- kesterite Cu2ZnSnSe4 (space group I-4), -2% biaxial strain in the (001) plane: HSE06 computed band gap 0.76 eV [observed: unstrained Cu2ZnSnSe4 (I-4): band gap 1.0 eV]
- AsO₆PSc₂ (space group R3m, rhombohedral): PBEsol static permittivity 9.8
- LaSc2Al3N6 (space group P3m1): PET-OMAD-S (machine-learned potential) volume 10.6 Å³ per atom
- MnPt₃ (space group Pm-3m, cubic), fixed MnFe₃ cell: HSE06 (remark: without LO-TO splitting) top optical phonon 268 cm⁻¹
- orthorhombic O₄SnW, biaxially strained by +1.5% in the (001) plane: HSE06 (remark: doubtful: two programs disagree under PBEsol) computed smallest direct gap 2.517 eV [observed: unstrained O4SnW (β, P213): optical gap 2.91 eV (powder, microcubes)]
- Nb3Ru (space group P4/mmm): PET-OMAD-S (machine-learned potential) (remark: without LO-TO splitting) top optical phonon 232 cm⁻¹
- CoFe₂Sn₃ (space group Cmmm, orthorhombic): HSE06 lowest optical phonon at the zone centre (negative if imaginary) 66.14 cm⁻¹
- CuGa₂LaZn (space group I-4m2, tetragonal): LAK density of states within about 0.2 eV of the Fermi level 0.363 states/eV per atom
- Al₅GaN₅Sb (space group P3m1, trigonal): HSE06 computed band gap 0.00 eV
- BaIn₂Pt₂ (space group I4/mmm, tetragonal), at 3 gigapascals: r2SCAN (remark: without LO-TO splitting) top optical phonon 161 cm⁻¹
- WZn₇ (space group Fm-3m, cubic): PBEsol density of states within about 0.2 eV of the Fermi level 0.264 states/eV per atom, shear modulus (Hill average) 54.38 GPa, Young's modulus (Hill average) 142.6 GPa, elastic constant C11 169.5 GPa, elastic constant C12 104.3 GPa, elastic constant C44 76.63 GPa
- AlV₅ (space group Cmmm, orthorhombic), at 5 gigapascals: PBEsol density of states within about 0.2 eV of the Fermi level 0.973 states/eV per atom
- FeO₃Sr₂ (space group Immm, orthorhombic): r2SCAN-L net moment 0.50 μB per atom
- IrNiSn4 (space group P4/mmm): HISS (remark: without LO-TO splitting) top optical phonon 196 cm⁻¹
- IrNbPb (space group F-43m, cubic): v2-sregTM mean electron mass 0.26 electron masses
- InGa2Al2As5 (space group Cm): PBEsol lowest optical phonon at the zone centre (negative if imaginary) 51.92 cm⁻¹
- FeB-type BTi: LDA density of states within about 0.2 eV of the Fermi level 0.507 states/eV per atom
- AlB2-type ScB2 (space group P6/mmm): PBEsol volume 9.8 Å³ per atom [observed: volume 10.08 Å³/atom (diffraction)]
- FeRh₂Ta₃ (space group P4/mmm, tetragonal), fixed Hf₃FeRh₂ cell: OFR2 computed band gap 0.00 eV
- rock-salt ScN (space group Fm-3m), -1.5% biaxial strain in the (110) plane: OFR2 volume 11.0 Å³ per atom [observed: unstrained ScN (Fm-3m): volume 10.94 Å³/atom (diffraction)]
- ordered PbSe₀.₈Te₀.₂ (space group C2/m, monoclinic): BLYP energy of formation -0.59 eV per atom
- CSe₂ (space group C2/c, monoclinic): HSE06+D3(BJ) computed smallest direct gap 2.543 eV
- Ti3ZrRu4 (space group Pmmm): r2SCAN electron-phonon coupling constant λ 0.152, electrons' mean free path at 300 K 31.12 nm
- AgLaLi₂P₂ (space group P-3m1, trigonal), uniaxially strained by -3% along [0001]: r2SCAN+SOC energy relative to the unstrained cell 6.332 meV/atom, uniaxial stress, positive in tension -3.733 GPa